Simulation summary

Formula & Space group & Case & expt. & Functional & Remark & Result \\
\hline
Hg3In3AsP2Se3 & Cm & - & - & PET-OMat-S (machine-learned potential) & - & transverse speed of sound in a polycrystal 1.821 km/s; elastic Debye temperature 197.2 K \\
chalcostibite copper antimony disulfide & - & -2.4% [010] uniaxial strain, lateral dimensions fixed & - & DFT-HSE06 & - & mean distance to the nearest neighbour 2.340 Å; shortest distance from Cu to its first shell of neighbours 2.306 Å; longest distance from Cu to its first shell of neighbours 2.322 Å \\
Sc$_{5}$InN$_{6}$ & No. 47 & - & - & vdW-DF3-opt1 & - & formation energy -1.83 eV/atom \\
MgTlBi & F-43m & - & - & DFT-r2SCAN & - & formation energy -0.13 eV/atom \\
BaTeI & No. 71 & - & - & TPSS & - & formation energy -1.64 eV/atom \\
magnesium metagermanate & No. 11 & (001)-plane biaxial strain: +2.4% & - & SevenNet-0+D3(BJ) (machine-learned potential) & - & lowest optical phonon at the zone centre (negative if imaginary) 82.44 cm⁻¹ \\
BaS2 & Immm & - & BaS2 (C2/c): highest zone-centre phonon 474 cm⁻¹ (nanostructure, Raman) & N12 & without LO-TO splitting & highest zone-center phonon frequency 492 cm-1 \\
Cs$_{2}$ZnO$_{2}$ & No. 139 & - & - & PET-OMat-S (machine-learned potential) & - & elastic constant C44 7.29 GPa; Poisson's ratio (Hill average) 0.316; longitudinal speed of sound in a polycrystal 2.712 km/s; transverse speed of sound in a polycrystal 1.407 km/s; elastic Debye temperature 153.6 K \\